Task: estimate the DFT (r2SCAN) result for the Mg₄Co₂Pd₅Sb₄(112) surface (P4̄2m).
Answer: surface energy per unit area 0.9 J/m^2

Task: estimate the DFT (r2SCAN) result for Mo3Ag2Si5 (P4mm).
Answer: ρ 7.48 g cm⁻³, ΔE vs. competing phases 45 meV atom⁻¹, cohesion energy 4.92 eV/atom and density of states at the Fermi energy 0.16 per eV per atom

Q: What does DFT (r2SCAN) give for SrFeSi (P6̄m2)?
A: The calculated E_gap is 0.2 eV.

Q: What does DFT-PBEsol give for the VCo₃Pd₂(131) surface (C2/m)?
A: The surface energy per unit area is 2.0 J/m^2.

Q: What does hybrid DFT (HSE06) give for PbZnO3 (R-3)?
A: The calculated minimum direct band gap is 1.39 eV.

Task: estimate the HSE06+TS (on r²SCAN+rVV10's structures) result for Zr₂P₄O₁₁F₆ (P2₁/m) (scheme: MBD-FI, parts: chains).
Answer: interchain binding energy (HSE06+TS) 376 meV/Å

Q: What does DFT (r2SCAN) give for Zr₇C₂ (P6₃/mmc)?
A: The maximum atomic magnetic moment μ_max is 0.10 μB, the saturation magnetisation μ_0M_s is 0.00 T, the unsigned degree of spin polarisation at EF is 0.00 % and the energy change from FM to the most stable non-FM ordering is -25 meV per magnetic atom.

Q: What does hybrid DFT (HSE06) give for Sr₃AgOsO₆ (R3̄c)?
A: The calculated E_gap is 2.6 eV.

Task: estimate the DFT-PBEsol result for the Re₃Si(213̄1) surface (R3̄c).
Answer: surface energy per unit area 2.5 J/m^2

Task: estimate the DFT (r2SCAN) result for Pu5AgHg2 (I4/mcm).
Answer: maximum atomic magnetic moment μ_max 5.44 μB, saturation magnetisation μ_0M_s 1.65 T, unsigned degree of spin polarisation at EF 54 % and energy change from FM to the most stable non-FM ordering 5 meV per magnetic atom

Task: estimate the DFT (r2SCAN) result for KLaNiN₂ (R3̄m).
Answer: ΔHf -0.4 eV/atom

Task: estimate the DFT (r2SCAN) result for Fe₃Si (Pm3̄n).
Answer: magnetic moment per atom 1.9 μB/atom
Measurements on Fe3Si (Fm-3m) find a net moment of 1.2 μB/atom (roughly).

Q: What does DFT (r2SCAN) give for Sr₂AlSbO₅ (P1̄)?
A: The magnetic moment per atom is 0.0 μB/atom.

Q: What does r²SCAN+U give for Fe₄O₅ (Cmcm)?
A: The maximum atomic magnetic moment μ_max is 3.96 μB, the saturation magnetisation μ_0M_s is 0.00 T and the energy change from FM to the most stable non-FM ordering is -86 meV per magnetic atom.

Q: What does DFT (r2SCAN) give for Gd3Nb4O3 (Pm) (remark: the magnetic order is undecided)?
A: The maximum atomic magnetic moment μ_max is 7.66 μB, the saturation magnetisation μ_0M_s is 0.25 T, the unsigned degree of spin polarisation at EF is 4 % and the energy change from FM to the most stable non-FM ordering is -4 meV per magnetic atom.

Task: estimate the DFT (r2SCAN) result for MnPt (P4/mmm).
Answer: maximum atomic magnetic moment μ_max 4.04 μB, saturation magnetisation μ_0M_s 0.00 T, unsigned degree of spin polarisation at EF 0.00 % and energy change from FM to the most stable non-FM ordering -185 meV per magnetic atom
As measured, MnPt (P4/mmm) has an ordered moment of 4.3 μB (tetragonal, for Mn, 290 K).